With HSE06, we obtain for LaBiO$_2$Cl$_2$ (P4mm) a theoretical smallest valence-to-conduction band separation at the same k-point of 3.85 eV. Calculations on In$_3$AsTe$_3$ (Pm) with HSE06 yield a theoretical smallest valence-to-conduction band separation at the same k-point of 0.32 eV, a ρ$_{calc}$ of 5.56 g/cm3 and an energy above the lowest-energy combination of other phases of 9 meV per atom. With HSE06, we obtain for CdIn$_2$Te$_3$Se (P1) a theoretical smallest valence-to-conduction band separation at the same k-point of 1.64 eV and a theoretical E$_g$^SOC of 1.38 eV. Calculations on Tl$_2$BaMo$_2$O$_8$ (R$\bar{3}$m) with HSE06 yield a theoretical smallest valence-to-conduction band separation at the same k-point of 4.71 eV. With PBE, we obtain for NaBiO$_2$ (C2/c) a theoretical smallest valence-to-conduction band separation at the same k-point of 1.22 eV. With HSE06, we obtain for GeSi$_2$O$_6$ (C2) a theoretical smallest valence-to-conduction band separation at the same k-point of 6.99 eV. With HSE06, we obtain for vacancy-ordered double perovskite Rb$_2$HfCl$_6$ (Fm$\bar{3}$m) a theoretical smallest valence-to-conduction band separation at the same k-point of 5.41 eV. Calculations on Li$_4$CaSn$_4$Te$_7$ (P3m1) with HSE06 yield a theoretical smallest valence-to-conduction band separation at the same k-point of 0.72 eV. Calculations on LuF$_3$ (Pm$\bar{3}$m) (spin polarisation off) with r2SCAN yield a theoretical smallest valence-to-conduction band separation at the same k-point of 6.67 eV. Calculations on Zn4SbPBr2 (#82) with r2SCAN yield a theoretical smallest valence-to-conduction band separation at the same k-point of 1.87 eV. Calculations on PdAu$_2$O$_4$ (I4$_1$/a) with HSE06 yield a theoretical smallest valence-to-conduction band separation at the same k-point of 1.16 eV. Calculations on AgInS2 (R-3m) with HSE06 yield a theoretical smallest valence-to-conduction band separation at the same k-point of 0.91 eV. When AgInS2 (chalcopyrite, I-42d) is measured, the band gap is 1.87 eV (direct). Calculations on CuNbO3F (P-1) with r2SCAN yield a theoretical smallest valence-to-conduction band separation at the same k-point of 1.81 eV. Calculations on B-Ta$_2$O$_5$ with HSE06 yield a theoretical smallest valence-to-conduction band separation at the same k-point of 4.99 eV. Experiment gives Ta2O5 (Amm2) a band gap of 4.0 eV (powder, diffuse reflectance). Calculations on Li$_2$ZnGeSe$_4$ (Pc) with r²SCAN+rVV10 yield a theoretical smallest valence-to-conduction band separation at the same k-point of 2.42 eV. Experiment gives it a band gap of 2.5 eV (powder, diffuse reflectance). With HSE06, we obtain for Li2SnO3 (C2/m) a theoretical smallest valence-to-conduction band separation at the same k-point of 5.25 eV.